First-principles data

Task: estimate the r²SCAN+D3(BJ)-ATM result for Hg3S2Se (Cm, No. 8).
Answer: ΔHf -0.25 eV atom⁻¹

Q: What does PBE give for TaAlO4 (C2/m, No. 12)?
A: The ΔHf is -2.93 eV atom⁻¹.

Task: estimate the LDA result for GaAl3As3Sb (Pm, No. 6) (remark: doubtful: it includes the strain energy of another functional's geometry).
Answer: ΔHf -0.36 eV atom⁻¹

Q: What does PBE+D3(BJ) give for ZrBr4 (P2/c, No. 13)?
A: The ΔHf is -1.64 eV atom⁻¹.
As measured, ZrBr4 (Pa-3) has a formation enthalpy of -761 kJ/mol (298 K).

Q: What does PET-MAD-S 1.6 (machine-learned potential) give for Hg2Cd4SeSTe4 (C2, No. 5)?
A: The ΔHf is -0.48 eV atom⁻¹.

Q: What does LDA give for CuTi (P-6m2, No. 187) (remark: doubtful: it includes the strain energy of another functional's geometry)?
A: The ΔHf is 0.10 eV atom⁻¹.
When CuTi (P4/nmm) is measured, the formation enthalpy is -19.2 kJ/mol (powder, high-temperature calorimetry).

Task: estimate the LDA result for InAl3N2AsP (Pm) (remark: doubtful: it includes the strain energy of another functional's geometry).
Answer: ΔHf -0.67 eV atom⁻¹

Task: estimate the revPBE result for BaSb2O6 (P-31m, No. 162).
Answer: ΔHf -1.78 eV atom⁻¹